Computed values

Calculations on Mo3IrO8 (R-3, no. 148) ((0001) plane strained biaxially by -2.4%, remaining dimensions unchanged) with PBE yield a DOS near EF (about ±0.4 eV) of 0.374 states/eV per atom, a near-EF spin polarization of 37.40 %, a maximum site-projected spin moment of 0.837 Bohr magnetons and a direction-averaged in-plane stress σip (positive for tension) of -16.94 GPa.
Calculations on NbGe2Sb (R3m) with PET-OMat-S (machine-learned potential) (remark: doubtful: it relaxed to a cell whose proportions differ from the given one's by over 8%) yield a single-crystal elastic constant C44 of 27.58 GPa, a Poisson's ratio νH in the Hill approximation of 0.345, a longitudinal sound velocity vl (polycrystalline) of 3.686 km s⁻¹, a transverse acoustic velocity vT in polycrystalline form of 1.792 km s⁻¹ and a Debye temperature from elastic constants of 216.3 K.
Calculations on RbTl2Bi (Fm-3m, no. 225) ((001) plane strained biaxially by +1.6%, remaining dimensions unchanged) with PBE yield an average nearest-neighbor distance of 3.629 angstrom, a smallest first-neighbour distance of bismuth of 3.629 angstrom and a longest Bi bond length in the first coordination shell of 3.629 angstrom.
With BLYP+D3, we obtain for CdMgCl4 (C2/m, no. 12) a calculated direct band gap of 3.887 eV.
With GFN1-xTB (tight binding), we obtain for C2GeSi5 (Cm, no. 8) a V/N of 16 Å^3/atom.
With PET-OMat-S (machine-learned potential), we obtain for Co3NiPt4 (Im-3m, no. 229) a single-crystal elastic constant C11 of 102.5 GPa, a single-crystal elastic constant C12 of 232.1 GPa and a single-crystal elastic constant C44 of 127.1 GPa.
Calculations on PbAl2TiO6 (I-42m) (at 15 GPa) with PBE yield a volume strain εV of -7.658 %.
Calculations on ScBiO3 (Cc, no. 9) with HSE03 yield a calculated direct band gap of 3.727 eV.
With PBEsol, we obtain for Mn4HgPb (P-6m2, no. 187) (remark: not the ground state) a calculated E_gap of 0.0 eV.
As measured, unstrained HgSe (F-43m) has a volume of 27.98 Å³/atom (diffraction). With PET-MAD-S 1.6+D3(BJ) (machine-learned potential), we obtain for cinnabar-type mercury(II) selenide ((0001) in-plane biaxial strain of +1.5%) a V/N of 27 Å^3/atom.
Calculations on WMoSe4 (P-6m2, no. 187) with CHGNet 0.3.0+D3(BJ) (machine-learned potential) yield a V/N of 20 Å^3/atom.
With LAK, we obtain for TaAl (Pm-3m, no. 221) a DOS near EF (about ±0.2 eV) of 0.866 states/eV per atom and a mean Fermi speed of 4.825 10⁵ m/s.
With r²SCAN, we obtain for In2SbAs (P-4m2, no. 115) (P-4m2 ordering, 22% unlike pairs) (remark: doubtful: it includes the strain energy of another functional's geometry) a ΔE vs. Pmm2 order of -2.691 meV atom⁻¹.
Calculations on Ga3Al3P5As (Pmm2) with PBE yield a formation energy from the elements of -0.5 eV per atom.
Calculations on In2Ga2P3Sb (Amm2, no. 38) with PET-OMAD-S (machine-learned potential) yield a V/N of 25 Å^3/atom.
With PBE+U, we obtain for Cs2K4Co2O5 (P4_2/mnm, no. 136) a V/N of 22 Å^3/atom.
Calculations on anatase-type zirconium(IV) oxide (uniaxially strained by +1.5% along [001]) with WC yield a strain energy of 1.259 meV atom⁻¹ and a uniaxial stress (tension positive) of 1.920 GPa.
With MACE-MPA-0 (machine-learned potential), we obtain for RbLi4La (P6/mmm, no. 191) (uniaxially strained by -1% along [0001]) (remark: doubtful: it relaxed to a cell whose proportions differ from the given one's by over 8%) a strain energy of 0.161 meV atom⁻¹ and a uniaxial stress (tension positive) of -0.138 GPa.
Calculations on B2 MgAg (Pm-3m) (at 4 GPa) with SCAN yield a DOS near EF (about ±0.2 eV) of 0.259 states/eV per atom and a mean Fermi speed of 13.60 10⁵ m/s.
Calculations on sodium metaniobate (NaNbO3) (R3c, no. 161) with MACE-MPA-0 (machine-learned potential) yield a Debye temperature from elastic constants of 436.7 K.
Calculations on HfVSe4 (P2_1/c, no. 14) with HSE06 yield a net magnetic moment μ of 0.2 μB/atom.
Calculations on bismuth oxytelluride (Bi2O2Te) (I4/mmm, no. 139) with PBEsol yield a single-crystal elastic constant C33 of 103.6 GPa, a single-crystal elastic constant C44 of 32.70 GPa, a Poisson's ratio νH in the Hill approximation of 0.295, a longitudinal sound velocity vl (polycrystalline) of 3.697 km s⁻¹, a transverse acoustic velocity vT in polycrystalline form of 1.993 km s⁻¹ and a Debye temperature from elastic constants of 244.6 K.
With PBE, we obtain for Nb2SeS (P-6m2, no. 187) (remark: without LO-TO splitting) a highest phonon wavenumber at q = 0 (without LO–TO splitting) of 328 cm⁻¹.
Calculations on Ba2PbTi3O9 (P4/mmm, no. 123) with MACE-MPA-0+D3(BJ) (machine-learned potential) (remark: without LO-TO splitting) yield a highest phonon wavenumber at q = 0 (without LO–TO splitting) of 706 cm⁻¹.